{"compound": "In2Al3P2Sb3", "space_group": "R3m", "system": "at 0.5 GPa", "method": "mBEEF", "volume [Å³/atom]": 27.5}
{"compound": "zincblende CoN", "system": "-1.5% uniaxial strain along [110]", "method": "r2SCAN", "volume [Å³/atom]": 9.3}
{"compound": "CsRbLi2HfSe4", "space_group": "P2", "method": "PBEsol", "volume [Å³/atom]": 29.9}
{"compound": "NbAgGa2", "space_group": "P4/mmm", "method": "r2SCAN", "volume [Å³/atom]": 16.2}
{"compound": "InGa2BAs2P2", "space_group": "Cm", "method": "r²SCAN+D3(BJ)-ATM+SOC", "volume [Å³/atom]": 20.2}
{"compound": "MoNiAl2", "space_group": "Fm-3m, no. 225", "system": "+3% biaxial strain in the (001) plane", "method": "PBEsol", "volume [Å³/atom]": 13.7}
{"compound": "Nb3Au2", "space_group": "I4/mmm, no. 139", "system": "+3% uniaxial strain along [100]", "method": "HSE06", "volume [Å³/atom]": 17.7, "experimental value": "unstrained Nb3Au2 (I4/mmm): volume = 17.34 Å³/atom (diffraction)"}
{"compound": "Na3Ag2AuF6", "space_group": "C2/m, no. 12", "system": "+1.6% biaxial strain in the (001) plane", "method": "PBEsol", "volume [Å³/atom]": 15.3}
{"compound": "GaS", "space_group": "R3m, no. 160", "method": "r²SCAN+D3(BJ)", "volume [Å³/atom]": 21.4, "experimental value": "GaS (P63/mmc): volume = 21.57 Å³/atom (diffraction)"}
{"compound": "TiAl6", "space_group": "C2/m", "method": "r²SCAN+SOC", "volume [Å³/atom]": 16.2}
{"compound": "ordered W0.5Mo0.5Se2", "space_group": "Cm, no. 8", "system": "at 4 GPa", "method": "optPBE-vdW", "volume [Å³/atom]": 19.9}
{"compound": "LuRh2PtB", "space_group": "P4/mmm, no. 123", "method": "PBEsol", "volume [Å³/atom]": 14.3}